Computed values

In experiments on Cr2Te3 (P-31c), the volume is 24.27 Å³/atom (diffraction). PBEsol gives Cr2Te3 [P-31c] an atomic volume of 23.7 Å³ per atom. SevenNet-l3i5 (machine-learned potential) predicts that monoclinic CoAu2CuSn4 [P2/m] (under uniaxial strain of +0.75% in the [001] direction) has an atomic volume of 20.7 Å³ per atom. r2SCAN gives orthorhombic WTiO4 [Pmmm] ((100) biaxial strain, ε = -1.5%) an atomic volume of 10.7 Å³ per atom. When unstrained BaNi2P2O8 (R-3) is measured, the volume is 11.91 Å³/atom (diffraction). SevenNet-0 (machine-learned potential) predicts that rhombohedral BaNi2P2O8 [R-3] ((10-10) biaxial strain, ε = +1%) has an atomic volume of 12.7 Å³ per atom. r2SCAN gives monoclinic Ti2PdNiSi4 [Pm] an atomic volume of 14.1 Å³ per atom. RPBE gives TiWSi4 [F222] (+1.6% biaxial strain in the (001) plane) an atomic volume of 14.4 Å³ per atom. PET-MAD-S 1.6 (machine-learned potential) predicts that NaLiClBr [R3m] (-0.75% uniaxial strain along [0001]) has an atomic volume of 21.2 Å³ per atom. optB88-vdW gives trigonal Mo4SSe7 [P3m1] an atomic volume of 21.0 Å³ per atom. PBEsol gives Nb2CAs MAX phase ((0001) biaxial strain, ε = -2.4%) an atomic volume of 13.7 Å³ per atom. PBE gives L11 PtCu [R-3m] (under uniaxial strain of +1% in the [0001] direction) an atomic volume of 14.1 Å³ per atom. PBE gives Pr2Mn3Ge2 [Pmma] an atomic volume of 19.9 Å³ per atom. GFN1-xTB (tight binding) predicts that trigonal SnSi2 [P-3m1] has an atomic volume of 24.9 Å³ per atom. Stillinger-Weber (force field) gives cubic Cd4S3Se [P-43m] (under uniaxial strain of -2% in the [110] direction) an atomic volume of 25.2 Å³ per atom. PET-OMAD-S+D3(BJ) (machine-learned potential) predicts that rhombohedral ZnSiN2 [R-3m] has an atomic volume of 8.3 Å³ per atom. Measurements on InGaO3 (P63/mmc) find a volume of 11.42 Å³/atom (diffraction). MACE-MPA-0 (machine-learned potential) predicts that tetragonal InGaO3 [I4/mcm] has an atomic volume of 11.3 Å³ per atom. PBEsol gives orthorhombic MoRu2IrO8 [Imm2] (external pressure of 10 GPa) an atomic volume of 10.2 Å³ per atom.